Computed values

Compound, Symmetry, Case, Theory, Remark, Result, experimental value
orthorhombic ordered Al0.8Ga0.2N, Immm, -, PBEsol, -, volume 8.5 Å^3/atom, -
In4NSb3, Cm, -, HISS, -, calculated band gap 0.00 eV, -
Zr3S2Se4, P-3m1, +1% biaxial strain in the (0001) plane, r2SCAN+D3(BJ), without LO-TO splitting, ω_max(Γ) 320 cm-1, -
monoclinic NaO, C2/m, -, PBEsol, -, mean clamped-ion dielectric constant 2.503; static refractive index n(0) averaged over directions 1.582, -
tetragonal Rh3Cu, P4/mmm, -, r2SCAN, doubtful, Fermi-surface average of v_F 4.041 10⁵ m/s, -
tetragonal ordered AlAs0.5Sb0.5, P-4m2, -1% uniaxial deformation along [110], PBEsol, -, volume 25.8 Å^3/atom, -
PbZrO3, R-3, -, DD-RSH-CAM, -, calculated band gap 4.55 eV, -
tetragonal RhCu, P4/nmm, -, MN12-SX, "doubtful: the k-mesh, or the interpolation on it, may be too coarse", electronic density of states near the Fermi level (within about 0.2 eV) 0.376 states/eV per atom; Fermi-surface average of v_F 6.620 10⁵ m/s, -
tetragonal BeCu2Cl4, I-42m, pressure: 16 GPa, PBEsol, -, volume 15.0 Å^3/atom, -
orthorhombic ordered Ba0.5Sr2.5SiO5, Fmm2, -1.2% biaxial strain parallel to (001), rigid-ion Morse (force field), -, volume 15.2 Å^3/atom, -
Ga3BN2P2, P-4m2, -, LDA, -, calculated E_g^dir 0.295 eV, -
triclinic ordered In1.25Ga0.25Al0.5O3, P1, "ε_biax = +3% in the (100) plane, all other strains zero", PET-OMAD-S (machine-learned potential), -, strain-induced change in total energy 22.02 meV/atom; direction-averaged in-plane stress σ_ip (positive for tension) 9.334 GPa, -
cubic Nb3Ir, Pm-3n, -, HSE06, -, calculated band gap 0.00 eV, "band gap = 0 eV (a metal, no gap)"
Ca2CoNiIn4, Amm2, -, MACE-MPA-0 (machine-learned potential), -, VRH shear modulus G 31.01 GPa; VRH Young's modulus 77.38 GPa; polycrystalline Poisson's ratio ν (Hill average) 0.248; polycrystalline P-wave velocity 3.859 km s⁻¹; transverse elastic wave velocity in the polycrystal 2.235 km s⁻¹; Debye temperature from elastic wave velocities 263.7 K, -
cubic YAlF6, Fm-3m, -, PBEsol, without LO-TO splitting, ω_max(Γ) 646 cm-1, -
CdAl2Se4, I-42m, -, r2SCAN, -, volume 25.8 Å^3/atom, CdAl2Se4 (I-4): volume = 25.20 Å³/atom (diffraction)